Simulation summary

rock-salt RbCl (Fm-3m)
functional: DFT-PBEsol
Poisson's ratio (Voigt–Reuss–Hill average): 0.284
polycrystalline longitudinal elastic wave velocity v_l: 3.124 km s⁻¹
polycrystalline transverse sound velocity: 1.716 km s⁻¹
Debye temperature (elastic): 174.0 K
experiment: Poisson's ratio 0.297 (isotropic average of measured elastic constants), longitudinal speed of sound 3.074 km/s (rock salt, 298 K, Hill average of single-crystal elastic constants, ultrasonic pulse), transverse speed of sound 1.658 km/s (isotropic speed), Debye temperature 168.8 K (NaCl structure, 0 K, from elastic constants, low-temperature limit)

anatase TiO2 (#141)
functional: DFT-r2SCAN
unit-cell parameter a: 3.787 angstrom
cell parameter along the c axis: 9.589 angstrom
crystal density: 3.858 g/cm3
mean NN distance: 1.937 angstrom
average distance from Ti to its 6 nearest neighbors: 1.954 angstrom
experiment: a = 3.76, c = 9.45 Å (C5 (anatase) type), density 3.894 g/cm³ (anatase, 298 K, X-ray density from lattice parameters)

Ga4PN3 (#8)
functional: PET-OMAD-S (machine-learned potential)
modulus of rigidity (Hill average): 65.61 GPa
Young's modulus (Voigt–Reuss–Hill average): 169.8 GPa
maximum zone-centre vibrational frequency of the computational cell: 588.2 cm⁻¹
GaN–GaP mixing energy (P63mc endmembers as reference): 201.8 meV/atom
Poisson's ratio (Voigt–Reuss–Hill average): 0.294
Vickers hardness (empirical model): 9.908 GPa

C54 TiGe2 (Fddd)
functional: HSE03
calculated bandgap energy: 0.00 eV
experiment: band gap 0 eV (metallic, no gap)

Mg2Cd2Se3S (#1)
functional: optPBE-vdW
volume: 26.2 Å3/atom

YAuAgAl (F-43m)
functional: WC
lowest zone-center optical phonon frequency (negative if imaginary): 83.21 cm⁻¹

Zr4C2SSe (#187)
functional: DFT-HSE06
compression modulus: 170 GPa

LiReO4 (#82)
functional: DFT-PBEsol
volume: 25.3 Å3/atom
experiment: LiReO4 (P-1): volume 14.47 Å³/atom (diffraction)

MgHgS2 (#166), +0.5% biaxial strain in the (0001) plane
functional: DFT-r2SCAN
energy relative to the unstrained structure: 0.286 meV/atom
average of the two in-plane principal stresses (tension taken as positive): 0.375 GPa

Zr3Sn (#63), on the lattice of Ti3Sn
functional: DFT-PBEsol
calculated bandgap energy: 0.00 eV
experiment: unstrained Zr3Sn (A15, Pm-3n): band gap 0 eV (a metal, no gap)

Au4InPd7 (P-43m)
functional: DFT-r2SCAN
crystal density: 11.76 g/cm3
mean NN distance: 2.658 angstrom
unit-cell parameter a: 6.150 angstrom
average distance from In to its 4 nearest neighbors: 2.677 angstrom
average distance from Pd to its 4 nearest neighbors: 2.661 angstrom

TiV2Mo (#225)
functional: OFR2
density of electronic states g(E) within roughly 0.2 eV on either side of the Fermi level: 1.766 states/eV per atom
⟨v_F⟩: 3.530 10⁵ m/s

HfTiIn (#129)
functional: DFT-HSE06
density of electronic states g(E) within roughly 0.2 eV on either side of the Fermi level: 0.681 states/eV per atom

ZnS (#186), at 2.5 GPa
functional: SevenNet-0 (machine-learned potential)
volume: 19.6 Å3/atom
experiment: ZnS (4-layer polytype, P63mc) at ambient pressure: volume 19.81 Å³/atom (diffraction)

Al3GaSnAs2Se (#8)
functional: DFT-HSE06
formation enthalpy: -0.42 eV/atom

MgHgTe2 (#31), at 4 GPa
functional: r²SCAN+SOC
volume: 31.6 Å3/atom

InScCu2O2Te2 (P4mm), at 15 GPa
functional: MS0
density of electronic states g(E) within roughly 0.2 eV on either side of the Fermi level: 0.182 states/eV per atom

Ba2Pd (#139)
functional: DFT-PBEsol
modulus of rigidity (Hill average): 7.90 GPa
Young's modulus (Voigt–Reuss–Hill average): 20.95 GPa
single-crystal elastic constant C11: 46.65 GPa
single-crystal elastic constant C12: 12.33 GPa
single-crystal elastic constant C13: 9.01 GPa
single-crystal elastic constant C33: 30.35 GPa

Fe2CoPt3 (#10)
functional: PET-OMat-S (machine-learned potential)
lowest zone-center optical phonon frequency (negative if imaginary): 68.48 cm⁻¹

stannite Cu2CoGeSe4
functional: PBEsol+DMFT
calculated bandgap energy: 0.59 eV

Ca5B3O9F (#8), -0.75% uniaxial strain along [010]
functional: DFT-PBEsol
volume: 12.4 Å3/atom
experiment: unstrained Ca5B3O9F (Cm): volume 12.59 Å³/atom (diffraction)

SrOs2O6 (P-31m)
functional: DFT-r2SCAN
volume: 13.9 Å3/atom

Hf2TiS6 (P-3m1), +2% biaxial strain in the (0001) plane
functional: HSE06+D3
volume: 22.4 Å3/atom

Mg2Cd2Zn2Te5S (#5)
functional: DFT (LDA)
remark: doubtful: it includes the strain energy of another functional's geometry
formation enthalpy: -0.58 eV/atom